DFT results

We ran r2SCAN+D3(BJ)-ATM on C6H4F4Br2Bi2 [P-1] (remark: doubtful) and found that its εs is 4.1.
Measurements on unstrained Y2O3 (Ia-3) find a static permittivity of 15 (approximate value). We ran PBEsol on Y2O3 [Pbca] (on the lattice of In2O3) and found that its εs is 14.9.
When SrZn2O3 [Immm] is calculated with PBEsol, the εs is 25.9.
We ran PBEsol on ZrCu3LiTe4 [P-43m] and found that its εs is 9.6.
When U2Cs2O7 [C2/m] (biaxially strained by +0.75% in the (001) plane) is calculated with PBEsol, the εs is 14.4.
We ran PBEsol on cubic Na3SbS4 and found that its εs is 12.9.
We ran PBEsol on HfOS [P213] (ε_[001] = -3%, uniaxial) and found that its εs is 16.2.
We ran PBEsol on ordered Zr0.5Ti0.5NiSi [R3m] (remark: doubtful) and found that its εs is 26.9.
When unstrained Ba2Si3O8 (P21/c) is measured, the static permittivity is 8.2 (polycrystal, 98.6% dense, Hakki-Coleman resonator). We ran PBEsol on Ba2Si3O8 [P21] (biaxially strained by -0.75% in the (001) plane) and found that its εs is 8.9.
We ran r2SCAN on Cd6SSe2Te3 [Pmm2] (remark: doubtful) and found that its εs is 10.6.
When Si2CO6 [C2] (biaxially strained by +1.5% in the (001) plane) is calculated with PBEsol, the εs is 5.6.
We ran PBEsol on Al2ZnSnN4 [Pm] (remark: doubtful) and found that its εs is 10.8.